With HSE06@PBE, we obtain for W3S5Se (space group Cm) (+2% biaxial strain in the (001) plane) a calculated band gap of 1.25 eV. Calculations on Si2N2O (disilicon dinitride oxide) (space group Cmc21) ([001] axis strained by +2%, remaining dimensions unchanged) with HSE06@PBE yield a calculated band gap of 6.32 eV. Calculations on Ba2ZrPbO6 (space group P4/mmm) (-1% biaxial strain in the (110) plane) with HSE06@PBE (remark: doubtful: the step to a band edge, which was taken from another method's bands, may not hold here) yield a calculated band gap of 2.79 eV. Calculations on CrMoN2 (space group P-3m1) (P-3m1 chemical order, 12% hetero-pairs) with r2SCAN yield a calculated band gap of 0.00 eV. With r2SCAN, we obtain for Pb2SeTe (space group Pm) (+3% biaxial strain in the (010) plane, other dimensions held) a calculated band gap of 1.02 eV. In the lab, unstrained PbSe0.5Te0.5 (alloy, Fm-3m) shows a band gap of 0.3 eV (300 K, optical gap). Calculations on CaV2As2 (space group P-3m1) (-0.75% biaxial strain in the (0001) plane) with rSCAN yield a calculated band gap of 0.00 eV. Calculations on MgCdSiGeO6 (space group R3) ((0001) biaxial strain, ε_∥ = +2.25%, ε_⊥ = 0) with revPBE yield a calculated band gap of 2.50 eV. Calculations on GaAl3As4 (space group Pm) with PBE yield a calculated band gap of 1.27 eV. When Ga0.25Al0.75As (alloy, F-43m) is measured, the band gap is 2.0 eV (300 K, indirect, Schottky barrier photoresponse).